Simulation summary

With PBE0, we obtain for tristrontium aluminate (Sr3Al2O6) in No. 148 a formation energy from the elements of -3.0 eV/atom. In the lab, Sr3Al2O6 (Pa-3) shows a formation enthalpy of -3544.7 kJ/mol, or -3.3398 eV/atom (298 K). With r²SCAN, we obtain for Ca2Cu3Ga6 in No. 189 a formation energy from the elements of -0.4 eV/atom. Calculations on chalcopyrite BeSiAs2 in No. 122 with HSE yield a formation energy from the elements of -0.3 eV/atom. With r²SCAN, we obtain for Ti4CuO2 in No. 63 a formation energy from the elements of -1.7 eV/atom. With r²SCAN+U, we obtain for YWO4 in No. 65 a formation energy from the elements of -2.9 eV/atom. With r²SCAN+rVV10, we obtain for Ac3SnSe2 in No. 15 a formation energy from the elements of -1.8 eV/atom. Calculations on Sc4As2O9 in No. 1 with r²SCANh yield a formation energy from the elements of -2.9 eV/atom. With r²SCAN+rVV10, we obtain for Y2Sn3Sb in No. 141 a formation energy from the elements of -0.8 eV/atom. With r²SCAN+U, we obtain for TaWO5 in No. 15 a formation energy from the elements of -2.6 eV/atom. With r²SCANh, we obtain for zircon (ZrSiO4) a formation energy from the elements of -3.5 eV/atom. In the lab, it shows a formation enthalpy of -2024 kJ/mol (298 K, NIST-JANAF thermochemical tables). Calculations on ZrPdSb in No. 62 with r²SCAN yield a formation energy from the elements of -0.8 eV/atom. With HSE, we obtain for double perovskite NiMnIn2O6 a formation energy from the elements of -1.6 eV/atom.